* HfCuGe2 (hafnium copper germanide) [P4/nmm], (100) slab, t_film = 9.4 Å: HISS+SOC computed E_gap 0.00 eV [experiment: bulk HfCuGe2 (P4/nmm): band gap = 0 eV (a metal, no gap)]
* InGa2AlP3N [Cm]: r2SCAN computed E_gap 0.27 eV
* BaRu2O6 (barium ruthenium oxide) [Pbam], (100) slab, t_film = 12.0 Å: HSE06 computed E_gap 0.00 eV
* intermetallic TiTa2Mo [Immm], (010) slab, t_film = 4.6 Å: HSE06 computed E_gap 0.00 eV
* intermetallic AgCu5 [Amm2], (110) slab, t_film = 5.5 Å: r2SCAN computed E_gap 0.00 eV
* Zn6Se5Te [P31m], (10-10) surface, 6.0 Å film: PBEsol+D3 computed E_gap 2.24 eV
* CsK2At3 [P-3m1], (11-20) surface, 10.4 Å film: PBEsol computed E_gap 2.88 eV
* ordered Mg0.2Zn0.8O [Immm]: r²SCAN+D3(BJ) computed E_gap 2.06 eV [experiment: Mg0.2Zn0.8O (wurtzite, P63mc): band gap = 3.58 eV (film, 300 K, UV-Vis transmittance and reflectance)]
* Sc2CoGa [Fm-3m], (110) surface, 6.8 Å film: HSE06 (remark: not the ground state) computed E_gap 0.00 eV
* Pt2ZnGe2 (platinum zinc germanide) [P-3m1], (0001) slab, t_film = 10.3 Å: HISS computed E_gap 0.00 eV
* intermetallic HfCo4Ga3 [P4/mmm]: TM computed E_gap 0.00 eV
* intermetallic BaTiPt [P4/nmm], (100) slab, t_film = 11.3 Å: HSE06 computed E_gap 0.00 eV
* intermetallic Au3AgCu2 [P4/mmm], (110) slab, t_film = 8.0 Å: r2SCAN computed E_gap 0.00 eV
* intermetallic Hf4ZrCu [P4/mmm], (101) slab, t_film = 12.1 Å: r2SCAN computed E_gap 0.00 eV
* NbSn2S4Se2 [C2/m], two-dimensional structure, 3 ML: r²SCAN+D3(BJ) computed E_gap 0.00 eV
* Hf2NbZr3GeSi2 [Amm2]: r2SCAN computed E_gap 0.00 eV
* HfV2MoO6 (hafnium vanadium molybdenum oxide) [R3]: PBEsol+DMFT computed E_gap 0.00 eV
* ZnCd3STe3 [R3m]: mTASK computed E_gap 2.05 eV
* Fe3Pt2, (001) film, about 9 Å thick ({100} on the underlying cubic axes), with Co for the outermost Fe: r2SCAN computed E_gap 0.00 eV
* In4GaAs3Sb2 [Cm], (010) slab, t_film = 4.4 Å: HSE06 computed E_gap 1.90 eV
* δ-Al3Ni2, (11-20) slab, t_film = 8.0 Å: r2SCAN computed E_gap 0.00 eV
* ZrPtSi2 (zirconium platinum silicide) [Cmcm]: HSE06 computed E_gap 0.00 eV
* Sr2AuP (strontium gold phosphide) [R3m]: DD-PBE0 computed E_gap 1.05 eV
* Y2PtSi (yttrium platinum silicide) [Amm2], (010) slab, t_film = 7.9 Å: rev-vdW-DF2 computed E_gap 0.00 eV